ordered TaTiS3Te0.5Se0.5 (space group Cm) was studied in PET-OMAD-S (machine-learned potential) (remark: without LO-TO splitting), where its top optical phonon equals 370 cm-1.
HgMnSeTe (space group P3m1) was studied in SevenNet-0 (machine-learned potential) (remark: without LO-TO splitting), where its top optical phonon equals 185 cm-1.
TiAu2 (space group P6/mmm) was studied in MACE-MPA-0 (machine-learned potential) (remark: without LO-TO splitting), where its top optical phonon equals 178 cm-1.
Co5Pt4Ni (space group P3m1) was studied in MACE-MPA-0 (machine-learned potential) (remark: without LO-TO splitting), where its top optical phonon equals 261 cm-1.
Fe2CoPt3Ni2 (space group R3m) was studied in PET-OMat-S (machine-learned potential) (remark: without LO-TO splitting), where its top optical phonon equals 273 cm-1.
Fe2NiSn (space group P4/mmm) was studied in MACE-MPA-0 (machine-learned potential) (remark: without LO-TO splitting), where its top optical phonon equals 247 cm-1.
Within MACE-MPA-0 (machine-learned potential), V3Mn4Ga (space group R-3m) (remark: without LO-TO splitting) is found to have a top optical phonon of 284 cm-1.
Within hybrid DFT (HSE06), BaSrLaRuO6 (space group F-43m) (remark: not the ground state; without LO-TO splitting) is found to have a top optical phonon of 802 cm-1.
Within PET-OMat-S (machine-learned potential), Ga2Al3BN6 (space group R3) (remark: without LO-TO splitting) is found to have a top optical phonon of 773 cm-1.
Ga7N3As4 (space group R3m) was studied in MACE-MPA-0 (machine-learned potential) (remark: without LO-TO splitting), where its top optical phonon equals 584 cm-1.
Within DFT (r2SCAN), Cs2NbVS4 (space group P-6m2) (remark: without LO-TO splitting) is found to have a top optical phonon of 397 cm-1.
InAl3N3Sb (space group Cm) was studied in DFT (r2SCAN) (remark: without LO-TO splitting), where its top optical phonon equals 839 cm-1.
Ba3GeO5 (space group P-43m) was studied in MACE-MPA-0 (machine-learned potential) (remark: without LO-TO splitting), where its top optical phonon equals 688 cm-1.
Within PET-OMat-S (machine-learned potential), HfCr2In (space group P4/mmm) (remark: not the ground state; without LO-TO splitting) is found to have a top optical phonon of 248 cm-1.
Within DFT (PBEsol), K2GeF6 (space group P-3m1) (remark: without LO-TO splitting) is found to have a top optical phonon of 583 cm-1. Experimentally, it has a highest zone-centre phonon of 630 cm⁻¹ (powder, Raman).
Within PET-MAD-S 1.6 (machine-learned potential), ScIn2BN4 (space group R3m) (remark: without LO-TO splitting) is found to have a top optical phonon of 1186 cm-1.
ordered Sc0.5In0.25Al0.25N (space group P4mm) was studied in PET-OMat-S (machine-learned potential) (remark: without LO-TO splitting), where its top optical phonon equals 725 cm-1.
ordered Zn0.5Hg0.5S0.25Te0.75 (space group P3m1) was studied in Stillinger-Weber (force field) (remark: without LO-TO splitting), where its top optical phonon equals 392 cm-1.
Within MACE-MPA-0 (machine-learned potential), Ba3Sc2O7 (space group I4/mmm) (remark: without LO-TO splitting) is found to have a top optical phonon of 434 cm-1.
Sr4Mg5La (space group P4/mmm) was studied in MACE-MPA-0 (machine-learned potential) (remark: without LO-TO splitting), where its top optical phonon equals 173 cm-1.
Within DFT (PBEsol), ZnGaAlS4 (space group I-4) (remark: without LO-TO splitting) is found to have a top optical phonon of 446 cm-1.
MgMoO4 (magnesium molybdate) (space group C2/c) was studied in rVV10 (remark: without LO-TO splitting), where its top optical phonon equals 887 cm-1.
Within PET-OMat-S (machine-learned potential), MgPdGa (space group I4mm) (remark: without LO-TO splitting) is found to have a top optical phonon of 278 cm-1.
TaMnNi6 (space group P4/mmm) was studied in DFT (r2SCAN) (remark: without LO-TO splitting), where its top optical phonon equals 277 cm-1.
Ca6TaSO7 (space group F-43m) was studied in DFT (PBEsol) (remark: without LO-TO splitting), where its top optical phonon equals 554 cm-1.
Gd3Si2 (space group P4/mbm) was studied in PET-OMat-S (machine-learned potential) (remark: without LO-TO splitting), where its top optical phonon equals 327 cm-1.
Within MACE-MPA-0 (machine-learned potential), TaNbS5 (space group Immm) (remark: without LO-TO splitting) is found to have a top optical phonon of 413 cm-1.
beta-brass (CuZn) (+0.75% biaxial strain in the (111) plane) was studied in PET-OMAD-S (machine-learned potential) (remark: without LO-TO splitting), where its top optical phonon equals 207 cm-1.
ordered Cd0.2Hg0.8S0.4Se0.6 (space group Imm2) was studied in PET-OMAD-S (machine-learned potential) (remark: without LO-TO splitting), where its top optical phonon equals 250 cm-1.
Within PET-OMat-S (machine-learned potential), Ni2AuZn (space group P4/mmm) (remark: without LO-TO splitting) is found to have a top optical phonon of 230 cm-1.
Ti3Ru (space group Pm-3n) was studied in DFT (LDA) (remark: without LO-TO splitting), where its top optical phonon equals 328 cm-1.
LaInH6 (space group R-3m) was studied in MACE-MPA-0 (machine-learned potential) (remark: without LO-TO splitting), where its top optical phonon equals 1404 cm-1.